Simulation summary

ordered Ge$_{0.25}$Si$_{0.75}$ [R3m], +1.2% biaxial strain parallel to (0001); MACE-MPA-0 (machine-learned potential); volume: 21.5 Å³ per atom
GaInAlN$_{3}$ [P3m1]; PBE; volume: 10.4 Å³ per atom
SnSi$_{4}$C [P3m1], -0.8% biaxial strain parallel to (0001); PBEsol; volume: 18.2 Å³ per atom
NaSbSe$_{2}$ [R$\bar{3}$m]; PBE; volume: 26.5 Å³ per atom
Y2InGaO6 [P-6m2], -0.5% biaxial strain in the (10-10) plane; PBEsol; volume: 13.1 Å³ per atom
LiBSe$_{2}$ [P3m1]; LDA; volume: 17.2 Å³ per atom
AlB2-type calcium disilicide; PBEsol; volume: 19.8 Å³ per atom; vs lab value: CaSi2 (P-3m1): volume 22.25 Å³/atom (diffraction)
Cd3ZnSe2Te2 [P3m1], -4.5% uniaxial strain along [0001]; PBE; volume: 30.8 Å³ per atom
NaBaHfBiO$_{6}$ [F$\bar{4}$3m], -2.25% uniaxial strain parallel to [110]; PBE; volume: 14.5 Å³ per atom
tetragonal yttrium oxychloride; PBEsol; volume: 16.4 Å³ per atom; vs lab value: volume 16.75 Å³/atom (diffraction)
ordered Ge$_{0.25}$Si$_{0.75}$C [Pmm2], -3% biaxial strain parallel to (001); rev-vdW-DF2; volume: 10.7 Å³ per atom
TlGaSeTe [Fmmm], -2% uniaxial strain parallel to [100]; PBE; volume: 29.8 Å³ per atom